Simulation summary

LDA run on B1 Pt3 Y1 (R-3m) finished: E_f = -0.75 eV atom⁻¹
HSE06 run on antifluorite dicalcium silicide finished: calculated band gap = 1.03 eV [measured: Ca2Si (Pnma): band gap 0.9 eV (298 K, from conductivity slope or optical absorption edge, not stated which)]
GGA-PBE run on ordered Sn0.5Ge0.25Si0.25 (Pmm2), +2% (001) biaxial strain, out-of-plane dimension fixed finished: strain energy = 7.697 meV per atom, mean in-plane stress σ_∥ (positive = tensile) = 2.005 GPa
GGA-PBEsol run on K1 La1 Se6 Zr2 (P4/mmm) finished: cell volume per atom = 27.6 Å^3/atom
GGA-PBEsol run on SiSn (Cc) finished: D_calc = 4.613 g/cm³, mean NN distance = 2.470 Å, lattice parameter a = 12.63 Å, unit-cell parameter b = 7.276 Å, lattice parameter c = 6.903 Å, conventional unit cell angle β = 90.21 °
HSE06+D3(BJ) run on 2H-copper gallium oxide, (0001) in-plane biaxial strain of +0.8% finished: calculated band gap = 2.17 eV [measured: unstrained CuGaO2 (phase not stated): optical gap 3.6 eV (direct absorption edge, at F and L points)]
r²SCAN run on Fe1 Ru1 (Pm-3m) finished: calculated band gap = 0.00 eV
LDA run on Hf1 S3 Ta1 Te1 (P3m1), pressure: 0.5 GPa finished: DOS near E_F (about ±0.2 eV) = 0.498 states/eV per atom
WC run on ordered Hf0.5Zr0.5Se2 (P-4m2) (remark: doubtful: the gap is so narrow that the bands may be inverted) finished: m_h* (harmonic average over directions) = 0.261 m_0
PBE+D3 run on Al1 Ga1 In2 S6 (Cm) (remark: doubtful: it includes the strain energy of another functional's geometry) finished: E_f = -0.76 eV atom⁻¹
PBE+D3(BJ) run on Al2 As1 B4 N5 (Amm2) finished: m_h* (harmonic average over directions) = 0.615 m_0
GGA-PBEsol run on Hg1 S1 Se1 Zn1 (R3m), (0001) in-plane biaxial strain of +0.5% finished: lattice parameter a = 4.090 Å, lattice parameter c = 19.88 Å, D_calc = 6.521 g/cm³, mean NN distance = 2.408 Å, minimum first-shell distance around Hg = 2.540 Å, maximum first-shell bond length around mercury = 2.636 Å
WC run on Li1 Nb2 O6 Rb1 (R3) finished: calculated minimum direct band gap = 3.969 eV
r²SCAN run on Hf2ZrO6 (Immm) (remark: doubtful: it includes the strain energy of another functional's geometry) finished: E_f = -3.81 eV atom⁻¹
LDA run on ceria (CeO2) (Fm-3m) finished: static k value = 26.7 [measured: static permittivity 23 (microwave dielectric resonator)]
GGA-PBEsol run on Ag1 As1 O2 (C2), uniaxial strain ε = +1% along [001] (remark: without LO-TO splitting) finished: top zone-centre optical mode = 736 cm⁻¹